First-principles data

MgHgZn2Se4 (magnesium mercury zinc selenide) in #121
functional: HSE
calculated minimum direct band gap: 1.98 eV

ZrSe3 in P21/m
functional: HSE
calculated minimum direct band gap: 1.10 eV
calculated Eg (with SOC): 0.64 eV
lab value: optical gap 1.2 eV (ZrSe3 type, optical absorption)

La2Pd2O5 in P42/m
functional: HSE
calculated minimum direct band gap: 2.96 eV
calculated Eg (with SOC): 2.84 eV

Sr4CaO5 in R-3m
functional: HSE
calculated minimum direct band gap: 4.98 eV

Ag2CdGeS4 in Pmn21
functional: HSE
calculated minimum direct band gap: 1.76 eV
calculated Eg (with SOC): 1.75 eV
lab value: Ag2CdGeS4 (orthorhombic, Pna2_1, Pna21): band gap 2.32 eV

Lu2O5Si in #15
functional: HSE
calculated minimum direct band gap: 6.16 eV
crystallographic density Dx: 6.98 g/cm^3
ΔE vs. competing phases: 15 meV atom⁻¹
lab value: Lu2O5Si (monoclinic C2/c): optical gap 6.26 eV (single crystal, 298 K, Ce-doped, unoriented plate, linear extrapolation of absorption edge, optical transmission)

α-Bi2O3 in P21/c
functional: HSE06+D3
calculated minimum direct band gap: 3.55 eV
calculated Eg (with SOC): 3.04 eV
crystallographic density Dx: 9.73 g/cm^3
ΔE vs. competing phases: -57 meV atom⁻¹
lab value: band gap 2.85 eV (α, monoclinic), density 9 g/cm³ (bismite); Bi2O3 (β, tetragonal, P-421c): band gap 2.58 eV

GaTeBr in Pnnm
functional: HSE
calculated minimum direct band gap: 2.92 eV

Al2Se2S in Cc
functional: HSE
calculated minimum direct band gap: 3.72 eV
calculated Eg (with SOC): 3.70 eV

B2Cd3O6 in #2
functional: HSE
calculated minimum direct band gap: 3.59 eV
calculated Eg (with SOC): 3.35 eV

CuCdInSe3 (copper cadmium indium selenide) in #122
functional: HSE
calculated minimum direct band gap: 0.92 eV
calculated Eg (with SOC): 0.83 eV

GeIn2Li2Se6 in #9
functional: HSE
calculated minimum direct band gap: 2.19 eV
calculated Eg (with SOC): 2.11 eV
lab value: band gap 2.3 eV, band gap 2.3 eV (powder)

As4CdGe2Zn in #82
functional: HSE
calculated minimum direct band gap: 0.79 eV
calculated Eg (with SOC): 0.70 eV

SrGa4O7 (strontium gallium oxide) in #15
functional: HSE
calculated minimum direct band gap: 4.36 eV

Bi2Br3I6K3 in #14
functional: HSE
calculated minimum direct band gap: 3.21 eV

Mg4ZnS5 (magnesium zinc sulfide) in #119
functional: HSE
calculated minimum direct band gap: 4.15 eV

Mg3Ga2Se6 (magnesium gallium selenide) in #1
functional: HSE
calculated minimum direct band gap: 2.66 eV

Ba2Zn(PO4)2 in C2/m
functional: HSE
calculated minimum direct band gap: 5.70 eV
calculated Eg (with SOC): 5.43 eV

BiSc3S6 in Pnma
functional: HSE
calculated minimum direct band gap: 2.29 eV

RaSm2Mo4O16 (radium samarium molybdenum oxide) in #15
functional: HSE
remark: 4f levels left out
calculated minimum direct band gap: 5.05 eV
calculated Eg (with SOC): 5.04 eV

IrSbSe4 in #12
functional: HSE
calculated minimum direct band gap: 1.11 eV
calculated Eg (with SOC): 0.95 eV

Cs2Se4Si in #12
functional: HSE
calculated minimum direct band gap: 2.90 eV
calculated Eg (with SOC): 2.85 eV

BaIn2Sb4 (barium indium antimonide) in #62
functional: HSE
calculated minimum direct band gap: 0.64 eV
calculated Eg (with SOC): 0.48 eV
lab value: band gap 0.1 eV (approximate)

CuAs2O6 in C2/m
functional: r²SCAN+U
calculated minimum direct band gap: 2.03 eV

AcH3 (actinium hydride) in #225
functional: HSE
calculated minimum direct band gap: 1.49 eV

Ag2MgSnS4 in I-42m
functional: HSE
calculated minimum direct band gap: 1.70 eV
calculated Eg (with SOC): 1.68 eV
crystallographic density Dx: 4.20 g/cm^3
ΔE vs. competing phases: 14 meV atom⁻¹

In3PSeTe2 in #31
functional: r²SCAN+rVV10
calculated minimum direct band gap: 0.84 eV

B6GaO18Sr6Y in #148
functional: HSE
calculated minimum direct band gap: 6.60 eV

ZnTiNb2O8 (zinc titanium niobium oxide) in #3
functional: HSE
calculated minimum direct band gap: 4.20 eV
calculated Eg (with SOC): 4.13 eV

spinel Se4Y2Zn
functional: HSE
calculated minimum direct band gap: 1.08 eV
calculated Eg (with SOC): 0.93 eV

RhSnTe (rhodium tin telluride) in #61
functional: HSE
calculated minimum direct band gap: 0.41 eV
calculated Eg (with SOC): 0.30 eV

Ca2BiFeS5 (calcium bismuth iron sulfide) in #62
functional: HSE
calculated minimum direct band gap: 2.10 eV
calculated Eg (with SOC): 1.76 eV